the SrSnS2 (010) surface [P2_1/m, monoclinic] (10.4 Å film) was studied in HISS, where its electron affinity equals 3.05 eV.

A Ni-on-Rh substitution (site 2 of 2) in Rh3In [I4/mmm, tetragonal] (6.67% Ni) was studied in DFT (PBEsol), where its electronic DOS in a window of about ±0.4 eV centered on the Fermi energy equals 1.057 states/eV per atom.

The (110) surface of Ca2V2O7 [C2/m] (16.7 Å film) was studied in r2SCAN+D3(BJ)-ATM, where its calculated energy band gap equals 3.59 eV. When bulk Ca2V2O7 (P-1) is measured, the band gap is 2.67 eV (powder, UV-visible absorption edge).

Within r2SCAN+rVV10, Mn2SCl2 [C2/m] is found to have a calculated largest gap near E_F of 2.406 eV and a calculated E_LUMO − E_HOMO of 2.406 eV.

Within SOGGA, a neutral Ge vacancy in CaPdPtGe2 [I-4m2, tetragonal] (25-atom cell) is found to have an electronic DOS in a window of about ±0.4 eV centered on the Fermi energy of 0.437 states/eV per atom.

A neutral Na vacancy in NaCu4S4 [P-3m1] (36-atom cell) was studied in r2SCAN meta-GGA, where its average outward displacement of the defect's nearest neighbors equals -0.031 Å and its maximum host-atom displacement equals 0.086 Å.

The (110) surface of L10 FeNi [P4/mmm] (8.7 Å film) was studied in r2SCAN meta-GGA, where its E_vac − E_F equals 4.60 eV.

the ordered In0.5Ga1.5NSb (010) surface [Cm, monoclinic] (7.6 Å film) was studied in MACE-MPA-0 (machine-learned potential), where its surface energy per unit area equals 0.32 J m-2.

Within revTPSS, the Ca2CrN3 (100) surface [P-1, triclinic] (9.4 Å film) (remark: doubtful: it includes the strain energy of another functional's geometry) is found to have a surface energy per unit area of 1.12 J m-2.

Cu3IrIn8 [Pm-3m, cubic] was studied in r2SCAN meta-GGA, where its incompressibility equals 79 GPa.

The (10-10) surface of ZrCu2Ga [P63/mmc] (7.2 Å film) was studied in DFT (PBEsol), where its surface energy per unit area equals 2.26 J m-2.

CaPdTeO6 [P312, trigonal] was studied in PBEsol+DMFT, where its largest screened d-shell local moment in the paramagnetic phase equals 0.027 μB and its largest instantaneous d-shell magnetic moment equals 1.099 μB.